First-principles data

Calculations on I substituting for Se (site 2 of 3) in a sheet of W2Mo2S5Se3 (11.1% I) with HSEsol (remark: doubtful) yield an ionization potential of 4.69 eV. With DFT-PBEsol, we obtain for a film, in (110) orientation, of CZr (about 8 Å thick, with Ti for the outermost Zr) a density of states within about 0.2 eV of the Fermi level of 0.581 states/eV per atom. Calculations on GeN₂OSi in P2₁, No. 4 with DFT-PBE yield a calculated widest gap near the Fermi level of 3.837 eV and a calculated gap between filled and empty levels of 3.837 eV. Calculations on the (11-20) surface of L11 PtAg in R-3m (9.7 Å film) with DFT-PBE (remark: doubtful) yield a density of states within about 0.2 eV of the Fermi level of 0.475 states/eV per atom. With DFT-PBE, we obtain for the (111) surface plane of L12 FeNi₃ in Pm3̄m, No. 221 (4.1 Å film) a mean distance to the nearest neighbour of 2.421 Å, a distance between the film's outermost nuclei of 1.983 Å and a shortest distance between two atoms of 2.421 Å. Calculations on C₂HfZr in R3̄m, No. 166 with DFT-PBE yield a density of states within about 0.2 eV of the Fermi level of 0.148 states/eV per atom. With DFT-PBEsol, we obtain for the (10-10) surface of Sn2PbS3 in P-3m1 (14.5 Å film) an electron affinity of 4.06 eV. Calculations on AlGaN₂ in P3m1, No. 156 with r2SCAN+D3(BJ) yield a calculated widest gap near the Fermi level of 3.218 eV and a calculated gap between filled and empty levels of 3.218 eV. With optB88-vdW, we obtain for a neutral Al interstitial in GaAl3N4 in P3m1 (32-atom cell) a calculated widest gap near the Fermi level of 1.353 eV and a calculated gap between filled and empty levels of 0.000 eV. Measurements on GaAl3N4 (alloy, P63mc) find a band gap of 5.2 eV (film, doped, 295 K, photoluminescence). Calculations on the (001) surface of GeSiO4 in P21 (14.3 Å film) with DFT-PBE yield a surface energy of 1.46 J/m². With r2SCAN+rVV10, we obtain for a nanosheet of Ge₂Sb₂Se₅ in P3̄m1, No. 164 (2 layers) an ionization potential of 5.04 eV. Calculations on O₄TaV in Cmmm, No. 65 with DFT-PBE yield a volume of 11.3 Å³ per atom. Calculations on Fe₇Zn in R3̄m, No. 166 (close pair) with DFT-r2SCAN yield a shortest distance between the two Zn atoms of 2.491 Å. With PW91, we obtain for Hg substituting for Al in ScAlCl6 in R-3 (1 in 4) (remark: doubtful: it includes the strain energy of another functional's geometry) a substitution energy of 4.52 eV. Calculations on the (100) surface plane of BaSi in Cmcm, No. 63 (4.9 Å film) with r2SCAN+SOC yield a density of states within about 0.2 eV of the Fermi level of 1.112 states/eV per atom. Calculations on the (111) surface of Zr3Al in Pm-3m (5.1 Å film) with DFT-PBEsol (remark: doubtful: it includes the strain energy of another functional's geometry) yield a surface energy of 1.82 J/m². Calculations on a nanosheet of H₆Na₂O₆Sn in R3̄, No. 148 (1 layer) with r2SCAN+D3(BJ) (remark: doubtful: it includes the strain energy of another functional's geometry) yield a cleavage energy of 0.53 J/m². With DFT (LDA), we obtain for the (010) surface plane of NiSb₂ in Pnnm, No. 58 (12.7 Å film) a surface energy of 1.06 J/m². Calculations on the (001) surface plane of Co₅Pt in P2/m, No. 10 (18.4 Å film) with DFT-PBEsol yield a surface energy of 2.70 J/m². With DFT-PBEsol, we obtain for the (100) surface plane of FeNi in C2/m, No. 12 (12.2 Å film) a surface energy of 2.33 J/m². Calculations on a neutral V_P center in In₄NP₃ in P4̄3m, No. 215 (32-atom cell) with DFT-PBEsol yield a density of states within about 0.4 eV of the Fermi level of 0.140 states/eV per atom. Calculations on the (101̄0) surface plane of Al₂Si in P3̄m1, No. 164 (22.2 Å film) with DFT-r2SCAN yield a density of states within about 0.2 eV of the Fermi level of 0.367 states/eV per atom. Calculations on LuAlO3 in R3c with DFT (LDA) (remark: doubtful) yield a hole mass (harmonic mean over directions) of 1.727 m_e. With DFT (LDA), we obtain for a nanosheet of InS an electron affinity of 4.86 eV.